DFT results

Within r2SCAN + SOC, VMnRuRh (space group F-43m) is found to have a spin magnetization of 1.05 T.
Within r2SCAN + SOC, orthorhombic MnCoAs (space group Pnma) is found to have a spin magnetization of 0.90 T.
monoclinic MnNbS$_4$ (space group P2/m) was studied in r2SCAN + SOC, where its spin magnetization equals 0.37 T.
Within r2SCAN + SOC, D03 Fe$_3$Ge is found to have a spin magnetization of 1.77 T. In experiments on it, the saturation moment per atom is 1.323 μB (saturation magnetisation).
Within r2SCAN + SOC, cubic MgV$_4$S$_8$ (space group F$\bar{4}$3m) is found to have a spin magnetization of 0.29 T.
Within r2SCAN + SOC, tetragonal Ti$_3$Mn$_5$B$_2$ (space group P4/mbm) is found to have a spin magnetization of 0.81 T.
Mn2NiSi (space group I-4m2) was studied in r2SCAN + SOC, where its spin magnetization equals 0.08 T.
tetragonal MnCoGa$_2$ (space group P4/mmm) was studied in r2SCAN + SOC, where its spin magnetization equals 0.59 T. When MnCoGa2 (Fm-3m) is measured, the saturation moment per atom is 0.335 μB (5 K, magnetometry).
Within r2SCAN + SOC, tetragonal Ti$_3$MnCo$_2$ (space group P4/mmm) is found to have a spin magnetization of 0.17 T.
Within r2SCAN + SOC, HfTiFeIr (space group F-43m) is found to have a spin magnetization of 0.18 T.
Within r2SCAN + SOC, cubic CrMnIrGa (space group F$\bar{4}$3m) is found to have a spin magnetization of 0.22 T.
rhombohedral LaFe$_2$Si (space group R3m) was studied in r2SCAN + SOC, where its spin magnetization equals 0.57 T.
Within r2SCAN + SOC, cubic CrMnCoGa (space group F$\bar{4}$3m) is found to have a spin magnetization of 0.25 T.
cubic V$_3$Co$_{20}$B$_6$ (space group Fm$\bar{3}$m) was studied in r2SCAN + SOC, where its spin magnetization equals 0.90 T.
Within r2SCAN + SOC, cubic TiCrMnIr (space group F$\bar{4}$3m) is found to have a spin magnetization of 0.41 T.
Within r2SCAN + SOC, cubic Fe$_3$Sn (space group Pm$\bar{3}$m) is found to have a spin magnetization of 1.65 T. Experimentally, Fe3Sn (P63/mmc) has a saturation magnetisation of 1.48 T (300 K).
orthorhombic FeZn$_2$ (space group Cmcm) was studied in r2SCAN + SOC, where its spin magnetization equals 0.76 T.
Within r2SCAN + SOC, ZrFe5Al7 (space group Imm2) is found to have a spin magnetization of 0.65 T.
cubic Lu$_6$Mn$_{23}$ (space group Fm$\bar{3}$m) was studied in r2SCAN + SOC, where its spin magnetization equals 0.82 T. Experiment gives it a saturation moment per atom of 0.317 μB.
cubic TiCo$_4$In (space group F$\bar{4}$3m) was studied in r2SCAN + SOC, where its spin magnetization equals 0.91 T.
Within r2SCAN + SOC, hexagonal EuReH$_9$ (space group P6$_3$/mmc) is found to have a spin magnetization of 0.85 T.
CsRbEu2Bi2 (space group P4mm) was studied in r2SCAN + SOC, where its spin magnetization equals 0.59 T.
Within r2SCAN + SOC, orthorhombic Fe$_6$Ni$_5$Ga (space group Immm) is found to have a spin magnetization of 1.70 T.
NbMoFe4 (space group F-43m) was studied in r2SCAN + SOC, where its spin magnetization equals 1.43 T.